Computed values

- ferroelectric LiTaO3 [R3c]: HSE06@PBE calculated band gap Eg 5.65 eV; vs experimental value: band gap 4.7 eV
- ordered Cd0.5Zn0.5S [P-4m2], -1.5% uniaxial strain along [100]: MACE-MPA-0 (machine-learned potential) E_strained − E_unstrained 1.085 meV/atom, σ (uniaxial, tension positive) -1.008 GPa
- ScFeAl2O6 [P-3m1]: rSCAN (remark: not the ground state) electron effective mass 2.20 mₑ
- Ge3Si3N8 [Cc], -1.5% biaxial strain in the (100) plane, other dimensions held: PBEsol calculated minimum direct energy gap 3.635 eV
- NbZr2O6 [P-3m1], +3.6% biaxial strain in the (0001) plane, other dimensions held: r2SCAN calculated band gap Eg 0.00 eV
- trigonal In2S3 [P-3m1], +2% biaxial strain in the (0001) plane: PBE+D3(BJ) E_strained − E_unstrained 7.323 meV/atom, average in-plane normal stress (+ tensile, − compressive) 2.584 GPa
- InS [P63/mmc], started as wurtzite: optB86b-vdW formation energy from the elements -0.42 eV/atom; vs experimental value: InS (Pnnm): formation enthalpy -138.1 kJ/mol (298.15 K)
- ordered RbTa0.5Nb0.5O3 [Pmm2], at 5 GPa: PBE (remark: doubtful) hole eff. mass (directional harmonic avg.) 1.465 mₑ
- ordered GeS0.5Se0.5, ultrathin sheet, +1% biaxial strain in its plane: PBEsol ionization potential 4.55 eV
- Pb3S2Se [I4/mmm], +0.8% biaxial strain in the (001) plane: SevenNet-l3i5 (machine-learned potential) E_strained − E_unstrained 1.296 meV/atom, average in-plane normal stress (+ tensile, − compressive) 0.920 GPa
- Pt4Pd [C2/m], +1% biaxial strain in the (001) plane: PBEsol longest Pt–X distance (X = first-shell neighbor) 2.806 Å, strain perpendicular to the (001) plane -1.277 %
- ordered Sc0.8Al0.2N [C2/m], -1.5% biaxial strain in the (010) plane: PBE volume 10.7 Å³ per atom
- PdNi2 [P-3m1], -1% uniaxial strain along [0001]: PBEsol (remark: doubtful: the run may have ended in a false, metastable or unconverged electronic or spin state) average DOS within approximately ±0.2 eV of the Fermi level 1.115 states/eV per atom, Fermi velocity averaged over the Fermi surface 2.863 10⁵ m/s, maximum spin magnetic moment on a single atom 0.001 μB, E_strained − E_unstrained 1.348 meV/atom, σ (uniaxial, tension positive) 26.28 GPa
- Mn3IrP [P-4m2]: WC average DOS within approximately ±0.4 eV of the Fermi level 0.985 states/eV per atom, maximum spin magnetic moment on a single atom 2.751 μB
- Bi5SbSeTe8, sheet, +1% biaxial strain in its plane: r2SCAN electron effective mass 0.11 mₑ
- WNb3Se7Te [P3m1], +1.5% biaxial strain in the (0001) plane: PBE+D3(BJ) E_strained − E_unstrained 4.977 meV/atom, average in-plane normal stress (+ tensile, − compressive) 2.593 GPa
- Pd2Si [Fm-3m]: PBE average DOS within approximately ±0.2 eV of the Fermi level 0.600 states/eV per atom, Fermi velocity averaged over the Fermi surface 5.552 10⁵ m/s
- h-BN [P6_3/mmc], +3% uniaxial strain along [0001]: r2SCAN+rVV10 E_strained − E_unstrained 0.231 meV/atom, σ (uniaxial, tension positive) 0.997 GPa
- CuSn4 [Ccce]: RPBE (remark: doubtful) average DOS within approximately ±0.2 eV of the Fermi level 0.445 states/eV per atom
- MnGeO3 [R3c], at 2.5 GPa: mBJ (remark: not the ground state) total magnetic moment per atom 1.00 μ_B/atom
- W2MoS5Se, ultrathin sheet, +0.5% uniaxial strain along a shortest lattice vector: CHGNet 0.3.0 (machine-learned potential) E_strained − E_unstrained 0.160 meV/atom, 2D uniaxial stress σ (positive in tension) 0.343 N/m
- TiTaRu2 [Fm-3m], at 6 GPa: r2SCAN (remark: without LO-TO splitting) ω_max(Γ) 233 cm-1
- SrFeCO2 [P4/mmm], +2.4% biaxial strain in the (100) plane: LDA total magnetic moment per atom 0.35 μ_B/atom
- pseudobrookite-type MgTi2O5, +3% biaxial strain in the (001) plane: GFN1-xTB (tight binding) E_strained − E_unstrained 14.21 meV/atom, average in-plane normal stress (+ tensile, − compressive) 7.245 GPa
- Au3AgCuIn [P-6m2], at 2.5 GPa: PBEsol average DOS within approximately ±0.2 eV of the Fermi level 0.283 states/eV per atom
- ordered Ge0.25Si0.75 [P-4m2]: PBE calculated band gap Eg 0.39 eV
- TaVCo [Amm2]: PBE total magnetic moment per atom 0.00 μ_B/atom
- CoCuAl2 [P4/mmm], at 2.5 GPa: PET-OMat-S (machine-learned potential) volume 12.2 Å³ per atom
- LiRuSn4 [I4/mcm]: PBEsol volume 20.6 Å³ per atom; vs experimental value: volume 20.43 Å³/atom (diffraction)
- WTi3O8 [P2/m], at 5 GPa: PBEsol volume 10.4 Å³ per atom
- ordered InTe0.5S0.5 [R-3m], at 0.5 GPa: PBE average DOS within approximately ±0.2 eV of the Fermi level 0.514 states/eV per atom, Fermi velocity averaged over the Fermi surface 6.900 10⁵ m/s
- CeCuSnH [P-3m1]: r2SCAN volume 17.7 Å³ per atom